DFT results

At the SevenNet-l3i5 (machine-learned potential) level, In4SbAs5 [Imm2, #44] (on the lattice of In4GaAs5) (remark: without LO-TO splitting) shows a top zone-centre optical mode of 224 cm⁻¹. According to DFT-r2SCAN, the Y-Zr-Bi compound YZrBi [I4/mmm, #139] (remark: without LO-TO splitting) has a top zone-centre optical mode of 206 cm⁻¹. According to DFT-PBEsol, WRuCoPt [Pmmm] (on the lattice of WRuCoNi) (remark: without LO-TO splitting) has a top zone-centre optical mode of 276 cm⁻¹. At the DFT-r2SCAN level, the strontium palladium hydride SrPdH6 [R-3m, #166] (on the lattice of SrNiH6) (remark: without LO-TO splitting) shows a top zone-centre optical mode of 2062 cm⁻¹. At the DFT-PBEsol level, K2CdSiS4 [C2] (remark: doubtful: it relaxed to a cell whose proportions differ from the given one's by over 8%; without LO-TO splitting) shows a top zone-centre optical mode of 503 cm⁻¹. At the r2SCAN+D3(BJ) level, CBiO3 [R-3m, #166] (remark: without LO-TO splitting) shows a top zone-centre optical mode of 1485 cm⁻¹. Experiment gives BaWO4 (I41/a) a highest zone-centre phonon of 925 cm⁻¹ (spontaneous Raman). At the DFT-PBEsol level, scheelite-type BaWO4 (remark: without LO-TO splitting) shows a top zone-centre optical mode of 920 cm⁻¹. Experiment gives HgSe (F-43m) a highest zone-centre phonon of 132 cm⁻¹ (far-infrared reflectivity). At the DFT-PBEsol level, the mercury selenide HgSe [P42/mnm, #136] (remark: without LO-TO splitting) shows a top zone-centre optical mode of 181 cm⁻¹. According to DFT-r2SCAN, Li2AgAsS4 [I-42m, #121] (+1.5% biaxial strain in the (100) plane) (remark: without LO-TO splitting) has a top zone-centre optical mode of 392 cm⁻¹. According to DFT-PBEsol, RbNiBiF6 [P3] (remark: without LO-TO splitting) has a top zone-centre optical mode of 428 cm⁻¹. According to PET-OMat-S (machine-learned potential), Ni5Ag3 [Cmmm] (remark: without LO-TO splitting) has a top zone-centre optical mode of 243 cm⁻¹. At the DFT-HSE06 level, BeZn4S2Se3 [R3m, #160] (remark: without LO-TO splitting) shows a top zone-centre optical mode of 554 cm⁻¹.